## CrPd4Au in Pmmm
r²SCAN results
volume: 15.3 Å³ per atom

## NiPTa in #194
r²SCAN results
volume: 13.2 Å³ per atom

## As₂MgZn₂ in #164
PET-OMat-S (machine-learned potential) results
volume: 19.7 Å³ per atom

## AlCa₃O in #221
GGA-PBEsol results
volume: 22.0 Å³ per atom

## Al₅Pt₄Rh in #123
LAK results
volume: 14.4 Å³ per atom

## SSeSi in #46, +1% (010) biaxial strain
r2SCAN+rVV10 results
remark: doubtful: it relaxed to a cell whose proportions differ from the given one's by over 8%
volume: 26.6 Å³ per atom

## RhPt5 in P4/mmm
vdW-DF3-opt2 results
volume: 15.1 Å³ per atom

## AlB2-type ScB2 in P6/mmm, +3% uniaxial strain along [0001]
HSE results
volume: 10.2 Å³ per atom
experimental value: unstrained ScB2 (P6/mmm): volume 10.08 Å³/atom (diffraction)

## In₂LaSc₄Te₄Y in #107
vdW-DF2 results
volume: 30.2 Å³ per atom

## As₃In₄N in #25
r2SCAN+D3(BJ)-ATM+SOC results
volume: 24.3 Å³ per atom

## Se₄TiZr in #10, +1.5% (100) biaxial strain
HSE06+D3(BJ) results
volume: 22.5 Å³ per atom
experimental value: unstrained Se4TiZr (P2/m): volume 23.13 Å³/atom (diffraction)

## BeMg₃Se₄ in #160
CAM-B3LYP+SOC results
volume: 23.9 Å³ per atom

## Sb2S2Te in R-3m, +1.5% biaxial strain in the (0001) plane
r2SCAN+D4 results
volume: 27.4 Å³ per atom

## Ag₅Au₂Na in #65
PET-MAD-S 1.6 (machine-learned potential) results
volume: 17.8 Å³ per atom

## InGaB2N4 in I-42m
r²SCAN results
volume: 9.2 Å³ per atom

## cubic perovskite SrFeO3 in Pm-3m
GGA-PBEsol results
volume: 10.9 Å³ per atom